First-principles data

| crystal | space group | system | functional | remark | result | lab value |
|---|---|---|---|---|---|---|
| Cd₂GeSe₄ | I4̄2m | - | DFT (PBEsol) | - | calculated band gap 1.30 eV | - |
| MnFeB₂ | Amm2 | (001) plane strained biaxially by +4.5%, remaining dimensions unchanged | DFT (PBEsol) | - | D(E) averaged from about 0.2 eV below to about 0.2 eV above EF 0.557 states/eV per atom; ⟨vF⟩ 2.844 10⁵ m/s; spin polarization near the Fermi level -36.98 %; highest spin moment of any atom 1.775 μ_B; strain energy per atom 61.20 meV/atom; average in-plane stress (tensile positive) 24.98 GPa | - |
| Ti₄PAsBiSb | P2/m | - | r2SCAN meta-GGA | - | calculated density 6.782 g/cc; mean nearest-neighbor separation 2.547 Å; length of lattice vector a 6.483 Å; unit cell dimension b 3.690 Å; lattice parameter c 6.775 Å; β (conventional cell) 108.4 deg | - |
| L12 Ni₃Sn | - | uniaxial [001] strain of +1.6% | PET-OMAD-S (machine-learned potential) | without LO-TO splitting | highest Γ-point phonon frequency 257 cm⁻¹ | - |
| MnCoSe₂ | P4̄m2 | - | rVV10 | doubtful | length of lattice vector a 3.766 Å; lattice parameter c 5.568 Å; calculated density 5.715 g/cc; mean nearest-neighbor separation 2.391 Å | - |
| wurtzite BP | - | uniaxial [0001] strain of -1.2% | SOGGA11 | without LO-TO splitting | highest Γ-point phonon frequency 810 cm⁻¹ | unstrained BP (zinc blende, F-43m): highest zone-centre phonon 794 cm⁻¹ (300 K, Raman scattering) |
| LiH₄WNS₄ | I4̄ | - | PET-MAD-S 1.6+D3(BJ) (machine-learned potential) | - | lowest optical phonon frequency at Γ (imaginary shown as negative) -109.0 cm⁻¹ | - |
| AgCuSc₂Se₄ | I4̄2m | - | r2SCAN meta-GGA | - | lowest optical phonon frequency at Γ (imaginary shown as negative) 26.72 cm⁻¹ | - |
| NOF | P2₁2₁2₁ | - | DD-r2SCANH | - | calculated band gap 6.69 eV | - |
| Ca₂CuSi | Fm3̄m | fixed Ca₂AgSi cell | r2SCAN+SOC | - | D(E) averaged from about 0.2 eV below to about 0.2 eV above EF 0.429 states/eV per atom; ⟨vF⟩ 5.322 10⁵ m/s | - |
| LaAuSb | P3m1 | - | r2SCAN meta-GGA | - | formation energy -1.06 eV/atom | - |
| AgAlSiS₄ | I4̄ | - | r2SCAN meta-GGA | - | calculated density 3.232 g/cc; mean nearest-neighbor separation 2.214 Å; length of lattice vector a 5.575 Å; lattice parameter c 9.625 Å; average distance from the S site to its 3 nearest neighbors 2.318 Å | - |